Calculated properties

- ordered Mg0.5Zn0.5O in R-3m: HSE theoretical minimum direct band gap 4.83 eV, volumetric mass density 5.31 g/cc, energy above the lowest-energy combination of other phases 64 meV atom⁻¹ [measured: Mg0.5Zn0.5O (alloy, P63mc): band gap 4.5 eV (film)]
- InClF2 in Cmcm: HSE06+D3 theoretical minimum direct band gap 4.67 eV, theoretical SOC-corrected band gap 4.65 eV, volumetric mass density 4.25 g/cc, energy above the lowest-energy combination of other phases 37 meV atom⁻¹
- R-niobium(V) oxide in C2/m: HSE theoretical minimum direct band gap 4.54 eV, volumetric mass density 4.53 g/cc, energy above the lowest-energy combination of other phases -74 meV atom⁻¹ [measured: Nb2O5 (orthorhombic, Pbam): band gap 3.5 eV; Nb2O5 (phase not stated): density 4.55 g/cm³]
- LiCu2TaS4 in P-42m: HSE theoretical minimum direct band gap 3.29 eV, theoretical SOC-corrected band gap 2.85 eV
- Li2Sr3GeSe2 in P-3m1: HSE theoretical minimum direct band gap 0.38 eV, theoretical SOC-corrected band gap 0.00 eV
- potassium disilicate in Ibam: HSE theoretical minimum direct band gap 6.23 eV
- vanadium dioxyfluoride in P212121: HSE theoretical minimum direct band gap 3.00 eV
- LuNi2O5 in Pbam: r2SCAN+U theoretical minimum direct band gap 1.00 eV
- tungsten sulfoselenide in Cm: HSE theoretical minimum direct band gap 2.11 eV, theoretical SOC-corrected band gap 1.60 eV [measured: WSeS (P3m1): optical gap 1.84 eV (film, 1 layer, photoluminescence band centre); WSeS (alloy, P63/mmc): optical gap 1.77 eV (1 layer, micro-photoluminescence peak)]
- magnesium tetrafluoroborate in P-3m1: HSE theoretical minimum direct band gap 10.96 eV
- Zn2TiON2 in Cmc21: HSE theoretical minimum direct band gap 2.46 eV, volumetric mass density 5.06 g/cc, energy above the lowest-energy combination of other phases 72 meV atom⁻¹
- Y3Ga3Ir2O12 in Ia-3d: HSE theoretical minimum direct band gap 3.16 eV, theoretical SOC-corrected band gap 2.92 eV
- NaBeB3O6 in C2221: HSE theoretical minimum direct band gap 6.54 eV
- CsMnSe2 in C2/c: HSE theoretical minimum direct band gap 1.11 eV
- ordered Hg0.25Cd0.75O in Pmn21: HSE theoretical minimum direct band gap 0.60 eV
- Ca5Sn2As6 in P2/m: HSE theoretical minimum direct band gap 0.48 eV, theoretical SOC-corrected band gap 0.42 eV